Simulation summary

[MS0] ZrNi3Ge2Si2 [Pm]: density of electronic states g(E) within roughly 0.2 eV on either side of the Fermi level = 0.372 states/eV per atom
[rev-vdW-DF2] C3S8 [P-1]: formation energy = 0.1 eV/atom
[HSE12] Ag3PSe4 [Pmn21]: calculated smallest direct gap = 1.914 eV
[LDA] Pb5Zn2Se2Te5 [R3m] (remark: doubtful: it includes the strain energy of another functional's geometry): formation energy = -0.3 eV/atom
[HSE06] Sn2Ge3Se5 [Immm, #71], -3% isotropic strain within the (001) plane: calculated E_gap = 0.0 eV; vs experimental value: Sn0.40Ge0.60Se (Pnma): band gap = 1.05 eV (nanostructure, diffuse reflectance)
[optB86b-vdW] C5H9NO3S [P1, #1]: effective mass of electrons = 3.32 m_0
[PET-OMat-S (machine-learned potential)] PdNi3Ge2 [P4mm, #99]: lowest optical phonon frequency at Γ (imaginary shown as negative) = 88.04 cm-1
[B3LYP] MgMnO3 [Cmcm] (remark: not the ground state): calculated E_gap = 3.1 eV
[r2SCAN] RbKNaSb [P-3m1]: calculated E_gap = 0.8 eV
[GW (G0W0 from HSE06)] C4H4Cl2 [P-1], at 1.5 GPa: calculated E_gap = 5.2 eV
[HSEsol] La2Sc2In2O [I4/mmm]: volume per atom = 24 Å3/atom
[rigid-ion Morse (force field)] normal spinel MgAl2O4, -0.75% [111] uniaxial strain: energy relative to the unstrained structure = 0.501 meV per atom, σ (uniaxial, tension positive) = -2.277 GPa